Calculated properties

Within HSE06, Y6TeO12 (R-3, #148) is found to have a calculated minimum direct band gap of 4.91 eV.
Mg2Cd2TeSe3 (Cm, #8) was studied in HSE06, where its calculated minimum direct band gap equals 1.99 eV.
CaY2O4 (Cmce) was studied in HSE06, where its calculated minimum direct band gap equals 4.47 eV, its calculated energy gap including spin-orbit interaction equals 4.47 eV, its mass density equals 4.28 g/cc and its decomposition energy ΔEd (compound minus competing phases) equals 263 meV per atom.
LiTl5O8 (F-43m) was studied in HSE06, where its calculated minimum direct band gap equals 0.42 eV, its calculated energy gap including spin-orbit interaction equals 0.39 eV, its mass density equals 9.34 g/cc and its decomposition energy ΔEd (compound minus competing phases) equals 54 meV per atom.
Within HSE06, ZnBeGe2N4 (I-4, #82) is found to have a calculated minimum direct band gap of 3.83 eV and a calculated energy gap including spin-orbit interaction of 3.82 eV.
YVO3 (Pnma) was studied in HSEsol, where its calculated minimum direct band gap equals 2.46 eV, its mass density equals 5.72 g/cc and its decomposition energy ΔEd (compound minus competing phases) equals -51 meV per atom. Experiment gives it an optical gap of 1.6 eV (at a low temperature, by spectroscopic ellipsometry, on a single crystal).
Ca2Ge2As3P (C2, #5) was studied in r²SCANh, where its calculated minimum direct band gap equals 1.98 eV, its calculated energy gap including spin-orbit interaction equals 1.29 eV, its mass density equals 4.01 g/cc and its decomposition energy ΔEd (compound minus competing phases) equals 109 meV per atom.
Within HSE06, Cu2HgSiS4 (Pmn21, #31) is found to have a calculated minimum direct band gap of 1.68 eV.
Cs2AgNbS4 (Fddd) was studied in HSEsol, where its calculated minimum direct band gap equals 3.30 eV, its calculated energy gap including spin-orbit interaction equals 3.18 eV, its mass density equals 3.88 g/cc and its decomposition energy ΔEd (compound minus competing phases) equals -40 meV per atom.
Within HSE06, PbZn2SiN4 (Pmn21) is found to have a calculated minimum direct band gap of 1.61 eV, a calculated energy gap including spin-orbit interaction of 1.63 eV, a mass density of 7.19 g/cc and a decomposition energy ΔEd (compound minus competing phases) of 283 meV per atom.
Within HSE06, In2Te2S (Imm2) is found to have a calculated minimum direct band gap of 1.87 eV.
Within HSE06, α-zinc pyrovanadate is found to have a calculated minimum direct band gap of 4.36 eV, a mass density of 3.87 g/cc and a decomposition energy ΔEd (compound minus competing phases) of -44 meV per atom.
Within r²SCAN+U, Cu5O2(AsO4)2 (P-1, #2) is found to have a calculated minimum direct band gap of 1.98 eV and a calculated energy gap including spin-orbit interaction of 1.96 eV.
Within HSE06, FeCrTeO6 (P-421m) is found to have a calculated minimum direct band gap of 3.01 eV and a calculated energy gap including spin-orbit interaction of 3.01 eV.
Mg5CdS6 (C2/m, #12) was studied in HSE06, where its calculated minimum direct band gap equals 3.08 eV, its mass density equals 3.27 g/cc and its decomposition energy ΔEd (compound minus competing phases) equals 35 meV per atom.
KScTe2 (R-3m, #166) was studied in HSE06, where its calculated minimum direct band gap equals 2.24 eV, its calculated energy gap including spin-orbit interaction equals 1.28 eV, its mass density equals 4.33 g/cc and its decomposition energy ΔEd (compound minus competing phases) equals -67 meV per atom.
Ca3AsP2 (P-62m) was studied in HSE06+D3, where its calculated minimum direct band gap equals 1.70 eV, its mass density equals 3.02 g/cc and its decomposition energy ΔEd (compound minus competing phases) equals 11 meV per atom.
GaAlO3 (R32, #155) was studied in HSE06, where its calculated minimum direct band gap equals 6.18 eV. As measured, GaAlO3 (alloy, R-3c) has a band gap of 6.45 eV (film, XPS energy-loss onset).
Zn2SeS (P-4m2, #115) was studied in HSE06, where its calculated minimum direct band gap equals 2.76 eV and its calculated energy gap including spin-orbit interaction equals 2.66 eV.
barium digermanate (Cmce, #64) was studied in r2SCAN, where its calculated minimum direct band gap equals 2.77 eV.
PrSmS3 (R-3, #148) was studied in HSE06 (remark: 4f levels left out), where its calculated minimum direct band gap equals 3.52 eV.
Within r2SCAN, AgMg2AlTe4 (I-4, #82) is found to have a calculated minimum direct band gap of 2.16 eV.
Within HSE06, Mg4CdSe5 (I-4, #82) is found to have a calculated minimum direct band gap of 3.15 eV.
Gd3In5O12 (Ia-3d, #230) was studied in HSE06, where its calculated minimum direct band gap equals 3.40 eV and its calculated energy gap including spin-orbit interaction equals 3.39 eV.